| crystal | symmetry | functional | volume [Å³/atom] | lab value |
|---|---|---|---|---|
| orthorhombic VZrP | Pnma | PET-MAD-S 1.6 (machine-learned potential) | 15.4 | volume = 15.39 Å³/atom (diffraction) |
| tetragonal Ni2LuB2C | I4/mmm | MACE-MPA-0 (machine-learned potential) | 10.5 | - |
| scheelite VLuO4 | - | PBEsol | 11.2 | VLuO4 (I41/amd): volume = 12.80 Å³/atom (298 K, diffraction) |
| orthorhombic Ge2ZrTiO8 | C222 | MACE-MPA-0 (machine-learned potential) | 12.2 | - |
| orthorhombic Al2GaP3 | Imm2 | LDA | 20.1 | - |
| monoclinic Ba4Zn2AsPBi2 | Cm | PBEsol | 32.6 | - |
| AgReO4 | I41/a | PBE | 15.1 | volume = 14.18 Å³/atom (297 K, diffraction) |
| monoclinic In2TeSe | Cm | rev-vdW-DF2 | 33.1 | - |
| 4H-Cu | P63/mmc | PBE | 12.1 | Cu (Fm-3m): volume = 11.79 Å³/atom (293 K, diffraction) |
| Ca2PdCd | Amm2 | PBE | 27.1 | - |
| Y2O3 | R-3c | SevenNet-0 (machine-learned potential) | 15.0 | Y2O3 (Ia-3): volume = 14.89 Å³/atom (diffraction) |
| GaAlO3 | R3c | MACE-MPA-0 (machine-learned potential) | 9.3 | - |
| wurtzite SiGe | P63mc | PBE | 22.1 | - |
| rhombohedral GeLuScTiO6 | R3 | LDA | 11.9 | - |
| GeSiO4 | Cmmm | r²SCAN+D3(BJ) | 8.5 | - |
| rhombohedral VMnO3 | R3c | PBEsol | 10.1 | - |